First-principles data

Q: What does r²SCAN give for Nb3WMo2 (Cmmm)?
A: The lattice constant a is 4.543 Å, the lattice constant b is 13.73 Å and the lattice constant c is 3.215 Å.

Q: What does MACE-MPA-0 (machine-learned potential) give for Au substituting for Ni (site 3 of 3) in NbNi7 (P-6m2) (1 in 21)?
A: The substitution energy is 0.59 eV.

Q: What does HSE06+D3(BJ) give for neutral antisite In on the Ga sublattice (site 1 of 2) in ordered In0.75Ga0.25Se (P1) (supercell of 32 atoms)?
A: The computed widest gap near the Fermi level is 1.300 eV and the computed gap between filled and empty levels is 1.300 eV.

Q: What does r2SCAN+D3(BJ) give for Zr4AuAg(110) (P4/mmm) (6.9 Å thin film)?
A: The computed band gap is 0.00 eV.

Task: estimate the rev-vdW-DF2 result for a sheet of LuInI6 (C2) (2 layers) (remark: doubtful).
Answer: hole mass (harmonic mean over directions) 0.571 m_e

Task: estimate the AM05 result for a neutral Ce-site vacancy in CeAl2Ge2 (P-3m1) (supercell of 30 atoms).
Answer: largest spin moment on one atom 0.707 μB

Task: estimate the rVV10 result for MgZrPd2(110) (Fm-3m) (4.6 Å thin film).
Answer: work function 4.05 eV

Task: estimate the HSE result for ordered SrAuP0.5As0.5(11-20) (P-6m2) (11.0 Å thin film) (remark: doubtful: it includes the strain energy of another functional's geometry).
Answer: surface energy 0.76 J/m²

Q: What does r²SCAN give for Cu replacing Ge (site 1 of 2) in Pt2Ge (P31m) (1 of 9 replaced) (remark: doubtful)?
A: The substitution energy is 1.37 eV.

Task: estimate the r²SCAN result for ordered Hg0.5Zn0.5S0.5Se0.5 (Cm).
Answer: energy of formation -0.53 eV per atom

Q: What does r²SCAN give for Zn2CuAg12 (Immm)?
A: The density of states within about 0.4 eV of the Fermi level is 0.267 states/eV per atom and the energy of mixing from CuAg4 and ZnAg4 in the Immm structure is -2.634 meV/atom.

Q: What does LDA give for IrCo3Ni(11-20) (R3m) (7.7 Å thin film) (remark: doubtful: it includes the strain energy of another functional's geometry)?
A: The surface energy is 3.24 J/m².

Task: estimate the HSE result for Ga2AlN2As (P3m1).
Answer: elastic constant C33 261.3 GPa, elastic constant C44 58.70 GPa and Poisson's ratio (Hill average) 0.290

Task: estimate the SevenNet-0 (machine-learned potential) result for S replacing Se (site 1 of 8) in a sheet of ordered Hf0.6Ti0.4Se1.6Te0.4 (1 of 16 replaced).
Answer: substitution energy -0.27 eV

Task: estimate the r2SCAN+rVV10 result for Y3Te2S2(001) (C2/m) (7.2 Å thin film).
Answer: density of states within about 0.2 eV of the Fermi level 0.346 states/eV per atom

Q: What does GGA-PBEsol give for the (010) surface of Mg2Cd2HgS5 (Cm) (6.1 Å film)?
A: The ionization potential is 5.99 eV.

Q: What does GGA-PBEsol give for Sc3ZnGa3Ge2(10-10) (P-62m) (17.6 Å thin film)?
A: The surface energy is 1.15 J/m².

Q: What does HSE give for wolframite-type MgMoO4?
A: The computed band gap is 4.07 eV.
Measurements on MgMoO4 (C2/m) find a band gap of 4.97 eV (single crystal, optical absorption edge).

Task: estimate the HSE result for PdSnS(001) (P213) (12.2 Å thin film).
Answer: electron affinity 4.70 eV

Task: estimate the SevenNet-0 (machine-learned potential) result for SnSi2Ge3 (Cmc21).
Answer: volume 24.2 Å³ per atom

Task: estimate the r²SCAN result for the (010) surface of Zr2Ru3PdSi3 (Amm2) (10.9 Å film).
Answer: surface energy 2.40 J/m²

Q: What does HSE give for a slab cut parallel to the (110) plane of NbPd2 (~9 Å thick, outermost Nb replaced by Ta)?
A: The computed band gap is 0.00 eV.

Q: What does r²SCAN give for the (010) surface plane of roterbärite (CuPdBiSe3) (7.9 Å thin film)?
A: The computed band gap is 0.27 eV.

Task: estimate the HISS+SOC result for Ba2PN3(001) (P-1) (6.3 Å thin film).
Answer: computed band gap 1.29 eV

Task: estimate the LDA result for Zr6Ru2LiZn3 (I4mm) (remark: doubtful: it includes the strain energy of another functional's geometry).
Answer: energy of formation -0.31 eV per atom

Task: estimate the r²SCAN result for Cl replacing Se (next to 2 Mn and 3 Ni) in a sheet of MnCoNiSe3 (1 of 18 replaced) (remark: doubtful).
Answer: work function 5.27 eV

Task: estimate the PBEsol+D3 result for ordered ZnTe0.25Se0.75 (R-3m) (remark: doubtful: it includes the strain energy of another functional's geometry).
Answer: energy of formation -0.43 eV per atom

Task: estimate the r²SCAN result for ZnMoO4(110) (P2/c) (7.2 Å thin film).
Answer: electron affinity 5.44 eV

Task: estimate the GGA-PBEsol result for ZrNi6Si4 (P-6m2).
Answer: bulk modulus 206 GPa

Q: What does r²SCAN give for Cr4Fe8Al3Ga (P-43m)?
A: The net moment is 1.88 μB per atom.

Task: estimate the r²SCAN result for the (100) surface of SrRuFeGe2 (I-4m2) (8.2 Å film).
Answer: density of states within about 0.2 eV of the Fermi level 0.536 states/eV per atom, spin polarisation near the Fermi level -10.69 % and largest spin moment on one atom 2.713 μB

Q: What does GGA-PBEsol give for Au2InSn (Pmmn)?
A: The density of states within about 0.2 eV of the Fermi level is 0.334 states/eV per atom, the shear modulus (Hill average) is 21.90 GPa, the Young's modulus (Hill average) is 60.88 GPa, the Poisson's ratio (Hill average) is 0.390, the longitudinal speed of sound in a polycrystal is 3.204 km/s and the transverse speed of sound in a polycrystal is 1.362 km/s.